DFT results

When monoclinic Cu₂SiS₃ (-1.5% (001) biaxial strain) is calculated with B3LYP, the calculated smallest direct gap is 2.791 eV. As measured, unstrained Cu2SiS3 (Cc) has a band gap of 2.56 eV (powder). When NbMo2Si6 (C222) (+2% biaxial strain in the (001) plane, other dimensions held) is calculated with DFT (LDA), the calculated electronic band gap is 0.00 eV. We ran HISS on Al₂NP (Pmn2₁, no. 31) and found that its calculated electronic band gap is 1.48 eV. We ran DFT-r2SCAN on In₄NP₂As (R3m, no. 160) (at 2 gigapascals) and found that its calculated electronic band gap is 0.00 eV. When SbTlF₆ (R3̄, no. 148) is calculated with DFT-PBEsol (remark: doubtful), the frequency of the lowest Γ-point optical mode (negative values denote imaginary frequencies) is 26.52 1/cm. We ran DFT-PBEsol on ordered Zr₀.₅Ti₀.₅GeO₄ (Immm, no. 71) (at 2.5 gigapascals) (remark: without LO-TO splitting) and found that its top zone-centre optical mode is 819 1/cm. We ran GFN1-xTB (tight binding) on SiC (silicon carbide) (Imm2, no. 44) and found that its calculated smallest direct gap is 1.849 eV. As measured, SiC (3C, F-43m) has a smallest direct gap of 6.0 eV (298 K). When LiScNiGe (F4̄3m, no. 216) is calculated with RPA@r²SCAN (remark: doubtful: it includes the strain energy of another functional's geometry), the formation enthalpy is -0.63 eV atom⁻¹.